DFT results

Formula; Space group; Case; experimental value; Theory; Remark; Result
tetragonal CeFeCoP2 (cerium iron cobalt phosphide); I-4m2; -; -; DFT (LDA); -; density of states within about 0.2 eV of the Fermi level 1.195 states/eV per atom
Cd8SSe7; Pm; -; -; DFT (LDA); -; "lattice constant a 10.09 Å; lattice constant b 4.236 Å; lattice constant c 10.09 Å; density 5.724 g/cm³; mean distance to the nearest neighbour 2.581 Å; β of the conventional cell 93.33 °"
cubic CsHgBr3 (cesium mercury bromide); Pm-3m; -; volume = 38.42 Å³/atom (diffraction); PET-MAD-S 1.6 (machine-learned potential); -; volume 35 Å³ per atom
gallium selenide; -; 2D slab, ε_biax = +0.75% in plane; -; PBEsol+D3; without LO-TO splitting; highest zone-center phonon frequency 316 cm⁻¹
SC16 aluminum arsenide; -; -; AlAs (F-43m): volume = 22.67 Å³/atom (diffraction); GFN1-xTB (tight binding); -; volume 19 Å³ per atom
BaTiO3; Amm2; -; volume = 12.85 Å³/atom (diffraction); rigid-ion Morse (force field); doubtful; volume 13 Å³ per atom
rock-salt cadmium telluride; -; biaxial ε_∥ = -0.5%, (001) plane; unstrained CdTe (F-43m): volume = 34.01 Å³/atom (diffraction); SevenNet-l3i5 (machine-learned potential); -; volume 29 Å³ per atom
monoclinic Bi4PO4Br; C2/m; -; -; DFT (PBE); -; "density 8.419 g/cm³; mean distance to the nearest neighbour 2.424 Å; lattice constant a 12.76 Å; lattice constant b 3.898 Å; lattice constant c 8.223 Å; β of the conventional cell 102.9 °"
ordered Ge0.75Sn0.25O; -; 2D slab; -; hybrid DFT (HSE06); -; calculated smallest direct gap 3.911 eV
orthorhombic Pb2Zr2N3F3; Pmmm; -; -; PET-MAD-S 1.6 (machine-learned potential); -; lowest optical phonon at the zone centre (negative if imaginary) -188.3 cm⁻¹
trigonal AlSb2BiTe5; P3m1; -; -; rev-vdW-DF2; -; formation energy -0.1 eV per atom
rhombohedral Mn-Fe compound MnFe4; R-3m; -; -; DFT (PBEsol); doubtful; density of states within about 0.2 eV of the Fermi level 1.588 states/eV per atom
monoclinic TaNb2C3 (tantalum niobium carbide); C2/m; ordered C2/m structure with 44% unlike-atom pairs; -; DFT (r2SCAN); -; volume 11 Å³ per atom
cubic Cd3PbSe4 (cadmium lead selenide); Pm-3m; in the unit cell of BaCd3Se4; -; DFT (PBE); -; density of states within about 0.2 eV of the Fermi level 0.171 states/eV per atom
cubic calcium sulfide; Fm-3m; in the unit cell of CaSe; unstrained CaS (Fm-3m): highest zone-centre phonon = 232 cm⁻¹ (infrared spectroscopy); DFT (r2SCAN); without LO-TO splitting; highest zone-center phonon frequency 167 cm⁻¹
trigonal ordered Ga0.625Al0.375N; P3m1; -; -; r2SCAN+SOC; -; calculated band gap 3.0 eV
monoclinic ordered CdS0.5Se0.5; Cm; -; -; PET-OMAD-S (machine-learned potential); -; energy relative to the Cm order with 44% unlike pairs 1.412 meV/atom
tetragonal LiMg6MnO8 (lithium magnesium manganese oxide); P4/mmm; biaxial ε_∥ = -2%, (100) plane; -; PET-OMat-S (machine-learned potential); -; "energy relative to the unstrained cell 7.063 meV/atom; mean in-plane stress, positive in tension -6.244 GPa"
monoclinic titanium orthosilicate; P2; [010] axis strained by +2.25%, remaining dimensions unchanged; -; SevenNet-0 (machine-learned potential); -; "energy relative to the unstrained cell 2.914 meV/atom; uniaxial stress, positive in tension 2.540 GPa"
MoSnSe4; -; sheet; -; DFT (PBE); -; work function 5.3 eV
rock-salt tin antimonide; -; -; density = 6.94 g/cm³ (B1), a = 6.142 Å (cubic B1); DFT (PBEsol); -; "density 7.075 g/cm³; mean distance to the nearest neighbour 3.044 Å; lattice constant a 6.089 Å; mean distance from the Sb site to its 6 nearest neighbours 3.044 Å"
rhombohedral ordered MgSn0.5Si0.5O3; R3; -; -; MACE-MPA-0 (machine-learned potential); -; "shear modulus (Hill average) 84.70 GPa; Young's modulus (Hill average) 214.9 GPa; elastic constant C11 322.9 GPa; elastic constant C12 125.0 GPa; elastic constant C13 66.61 GPa; elastic constant C33 253.7 GPa"
rhombohedral ZrTaSiN; R3m; -; -; DFT (LDA); -; volume 14 Å³ per atom
trigonal Pt6GeSi2; P31m; biaxial ε_∥ = +2.25%, (0001) plane; -; PET-MAD-S 1.6 (machine-learned potential); -; "energy relative to the unstrained cell 5.839 meV/atom; mean in-plane stress, positive in tension 2.727 GPa"